Simulation summary

r2SCAN+D4 run on brucite Mg(OH)2 in P-3m1 finished: cell volume per atom = 7.9 Å³ per atom [lab value: volume 8.20 Å³/atom (diffraction)]
PBE+D3 run on skutterudite CeOs4P12 finished: cell volume per atom = 15.3 Å³ per atom
RPBE run on monoclinic K3GdF6 in P21/c finished: cell volume per atom = 21.5 Å³ per atom
optB88-vdW run on hexagonal CeCo3B2 in P6/mmm finished: cell volume per atom = 11.1 Å³ per atom [lab value: volume 11.23 Å³/atom (diffraction)]
DFT (PBEsol) run on tetragonal CeCoIn5 in P4/mmm finished: cell volume per atom = 22.0 Å³ per atom [lab value: volume 22.80 Å³/atom (diffraction)]
LAK run on orthorhombic NbNi3 in Pmmn finished: cell volume per atom = 12.6 Å³ per atom [lab value: volume 12.44 Å³/atom (diffraction)]
SCAN run on cubic dithallium trioxide finished: cell volume per atom = 14.9 Å³ per atom [lab value: volume 14.65 Å³/atom (diffraction)]
r2SCANh run on karrooite (magnesium dititanate) finished: cell volume per atom = 11.2 Å³ per atom [lab value: volume 11.37 Å³/atom (diffraction)]
r2SCAN-L run on vysotskite (palladium monosulfide) finished: cell volume per atom = 17.7 Å³ per atom [lab value: volume 17.08 Å³/atom (diffraction)]
MS2 run on tetragonal dinickel boride in I4/mcm finished: cell volume per atom = 8.5 Å³ per atom [lab value: volume 8.82 Å³/atom (diffraction)]
r2SCAN+rVV10 run on monoclinic iodine(I) chloride in P21/c finished: cell volume per atom = 33.3 Å³ per atom [lab value: volume 35.72 Å³/atom (diffraction)]
PBE0 run on antifluorite disodium selenide in Fm-3m finished: cell volume per atom = 26.1 Å³ per atom [lab value: volume 26.31 Å³/atom (diffraction)]